* cubic cesium potassium molybdenum fluoride Cs2KMoF6 (#225): hybrid DFT (HSE06) Poisson's ratio (Voigt–Reuss–Hill average) 0.292, longitudinal sound speed in the polycrystalline material 3.632 km s⁻¹, vt (polycrystal) 1.970 km s⁻¹, Debye temperature from elastic constants 241.2 K
* Sr3MnFeO7 (Cmmm): DFT (PBEsol) Poisson's ratio (Voigt–Reuss–Hill average) 0.261, longitudinal sound speed in the polycrystalline material 6.699 km s⁻¹, vt (polycrystal) 3.808 km s⁻¹, Debye temperature from elastic constants 551.3 K
* Rb2CaHgF6 (Fm-3m): DFT (PBEsol) Poisson's ratio (Voigt–Reuss–Hill average) 0.355, longitudinal sound speed in the polycrystalline material 4.026 km s⁻¹, vt (polycrystal) 1.908 km s⁻¹, Debye temperature from elastic constants 243.5 K
* half-Heusler TiCoAs (#216): DFT (PBEsol) Poisson's ratio (Voigt–Reuss–Hill average) 0.272, longitudinal sound speed in the polycrystalline material 6.611 km s⁻¹, vt (polycrystal) 3.700 km s⁻¹, Debye temperature from elastic constants 506.9 K
* MgSnH6 (R-3): DFT (r2SCAN) (remark: doubtful: two programs disagree under PBEsol) Poisson's ratio (Voigt–Reuss–Hill average) 0.089
* cubic palladium phosphide PdP2 (#205): DFT (PBEsol) Poisson's ratio (Voigt–Reuss–Hill average) 0.256, longitudinal sound speed in the polycrystalline material 6.879 km s⁻¹, vt (polycrystal) 3.941 km s⁻¹, Debye temperature from elastic constants 524.0 K
* cubic strontium cadmium oxide Sr3CdO4 (#221): DFT (PBEsol) Poisson's ratio (Voigt–Reuss–Hill average) 0.254, longitudinal sound speed in the polycrystalline material 5.606 km s⁻¹, vt (polycrystal) 3.221 km s⁻¹, Debye temperature from elastic constants 423.1 K
* cubic LiBC4N4 (#215): WC Poisson's ratio (Voigt–Reuss–Hill average) 0.413, longitudinal sound speed in the polycrystalline material 5.538 km s⁻¹, vt (polycrystal) 2.133 km s⁻¹, Debye temperature from elastic constants 279.8 K
* cubic Nb-Ni-Pt compound Nb6NiPt (#200): SG4 Poisson's ratio (Voigt–Reuss–Hill average) 0.313, longitudinal sound speed in the polycrystalline material 5.684 km s⁻¹, vt (polycrystal) 2.967 km s⁻¹, Debye temperature from elastic constants 388.8 K
* V2MoFe (Fm-3m): DFT (PBEsol) Poisson's ratio (Voigt–Reuss–Hill average) 0.296, longitudinal sound speed in the polycrystalline material 6.963 km s⁻¹, vt (polycrystal) 3.745 km s⁻¹, Debye temperature from elastic constants 534.7 K
* cubic chromium indium phosphide Cr6InP (#200), in the Cr6AlP lattice: DFT (r2SCAN) Poisson's ratio (Voigt–Reuss–Hill average) 0.302, longitudinal sound speed in the polycrystalline material 7.647 km s⁻¹, vt (polycrystal) 4.076 km s⁻¹, Debye temperature from elastic constants 603.5 K
* cubic scandium lead telluride Sc4PbTe3 (#221): DFT (PBEsol) Poisson's ratio (Voigt–Reuss–Hill average) 0.284, longitudinal sound speed in the polycrystalline material 4.248 km s⁻¹, vt (polycrystal) 2.334 km s⁻¹, Debye temperature from elastic constants 265.8 K
* cubic cesium palladium fluoride Cs2PdF6 (#225): hybrid DFT (HSE06) Poisson's ratio (Voigt–Reuss–Hill average) 0.315, longitudinal sound speed in the polycrystalline material 2.373 km s⁻¹, vt (polycrystal) 1.234 km s⁻¹, Debye temperature from elastic constants 148.7 K
* Cs2NaGaBr6 (Fm-3m): BEEF-vdW Poisson's ratio (Voigt–Reuss–Hill average) 0.251, longitudinal sound speed in the polycrystalline material 2.670 km s⁻¹, vt (polycrystal) 1.540 km s⁻¹, Debye temperature from elastic constants 155.0 K
* cubic hafnium gallium sulfide Hf4GaS8 (#216): hybrid DFT (HSE06) Poisson's ratio (Voigt–Reuss–Hill average) 0.259, longitudinal sound speed in the polycrystalline material 3.341 km s⁻¹, vt (polycrystal) 1.906 km s⁻¹, Debye temperature from elastic constants 225.9 K
* cubic Co-In compound Co7In (#225): DFT (r2SCAN) (remark: doubtful: two programs disagree under PBEsol) Poisson's ratio (Voigt–Reuss–Hill average) 0.353
* Ti3Mo5 (Im-3m): DFT (PBEsol) Poisson's ratio (Voigt–Reuss–Hill average) 0.435
* tetragonal Cr-Cu compound CrCu3 (#139): DFT (r2SCAN) Poisson's ratio (Voigt–Reuss–Hill average) 0.317, longitudinal sound speed in the polycrystalline material 5.157 km s⁻¹, vt (polycrystal) 2.667 km s⁻¹, Debye temperature from elastic constants 384.5 K
* cubic Ti-V-Cr compound TiV4Cr (#216): DFT (PBEsol) Poisson's ratio (Voigt–Reuss–Hill average) 0.417, longitudinal sound speed in the polycrystalline material 6.044 km s⁻¹, vt (polycrystal) 2.283 km s⁻¹, Debye temperature from elastic constants 323.9 K
* cubic Hf-Fe-Rh-Al compound HfFeRhAl (#216): DFT (r2SCAN) Poisson's ratio (Voigt–Reuss–Hill average) 0.249, longitudinal sound speed in the polycrystalline material 5.879 km s⁻¹, vt (polycrystal) 3.400 km s⁻¹, Debye temperature from elastic constants 463.1 K
* MgPd6Ga (P4/mmm): hybrid DFT (HSE06) Poisson's ratio (Voigt–Reuss–Hill average) 0.382
* rock-salt InN (Fm-3m), at 1 GPa: DFT (r2SCAN) Poisson's ratio (Voigt–Reuss–Hill average) 0.256, longitudinal sound speed in the polycrystalline material 6.320 km s⁻¹, vt (polycrystal) 3.620 km s⁻¹, Debye temperature from elastic constants 514.6 K; vs expt.: InN (P63mc) at ambient pressure: Debye temperature = 660 K (calorimetric, fit over narrow temperature range, heat capacity Debye fit)
* cubic yttrium gallium nitride Y6Ga2N (#225): hybrid DFT (HSE06) Poisson's ratio (Voigt–Reuss–Hill average) 0.217, longitudinal sound speed in the polycrystalline material 4.864 km s⁻¹, vt (polycrystal) 2.923 km s⁻¹, Debye temperature from elastic constants 333.6 K
* cubic rubidium chloride RbCl (#225), in the KCl lattice: DFT (PBEsol) Poisson's ratio (Voigt–Reuss–Hill average) 0.361; vs expt.: unstrained RbCl (NaCl structure, Fm-3m): Poisson's ratio = 0.298 (polycrystal, 298 K, Voigt-Reuss-Hill average of single-crystal constants, from single-crystal elastic constants)
* cubic Nb-Ir compound NbIr2 (#227): DFT (r2SCAN) Poisson's ratio (Voigt–Reuss–Hill average) 0.309, longitudinal sound speed in the polycrystalline material 5.384 km s⁻¹, vt (polycrystal) 2.830 km s⁻¹, Debye temperature from elastic constants 374.4 K
* Ti7AlN2 (Fm-3m): BEEF-vdW Poisson's ratio (Voigt–Reuss–Hill average) 0.301, longitudinal sound speed in the polycrystalline material 7.562 km s⁻¹, vt (polycrystal) 4.031 km s⁻¹, Debye temperature from elastic constants 552.2 K
* cubic cesium tantalum bromide Cs2TaBr6 (#225): DFT (PBEsol) Poisson's ratio (Voigt–Reuss–Hill average) 0.262, longitudinal sound speed in the polycrystalline material 2.021 km s⁻¹, vt (polycrystal) 1.147 km s⁻¹, Debye temperature from elastic constants 117.8 K
* cubic W (#223): DFT (PBEsol) Poisson's ratio (Voigt–Reuss–Hill average) 0.304, longitudinal sound speed in the polycrystalline material 5.153 km s⁻¹, vt (polycrystal) 2.735 km s⁻¹, Debye temperature from elastic constants 361.6 K; vs expt.: W (Im-3m): Debye temperature = 312 K (298 K); W (Pm-3n): longitudinal speed of sound = 4.907 km/s (film, picosecond ultrasonics); W (bcc, Im-3m): Poisson's ratio = 0.284 (293 K), transverse speed of sound = 2870 m/s
* cubic strontium tin selenide Sr3SnSe (#221): DFT (r2SCAN) Poisson's ratio (Voigt–Reuss–Hill average) 0.225, longitudinal sound speed in the polycrystalline material 3.900 km s⁻¹, vt (polycrystal) 2.324 km s⁻¹, Debye temperature from elastic constants 226.0 K
* cubic Ti-Mn-Co-Sn compound TiMnCoSn (#216): HISS Poisson's ratio (Voigt–Reuss–Hill average) 0.218, longitudinal sound speed in the polycrystalline material 6.814 km s⁻¹, vt (polycrystal) 4.090 km s⁻¹, Debye temperature from elastic constants 568.0 K
* cubic ordered ZnSe0.75S0.25 (#215): DFT (PBEsol) Poisson's ratio (Voigt–Reuss–Hill average) 0.309, longitudinal sound speed in the polycrystalline material 4.602 km s⁻¹, vt (polycrystal) 2.420 km s⁻¹, Debye temperature from elastic constants 289.3 K
* rhombohedral cesium osmium fluoride CsOsF6 (#166): DFT (PBEsol) (remark: doubtful: two programs disagree under PBEsol) Poisson's ratio (Voigt–Reuss–Hill average) 0.323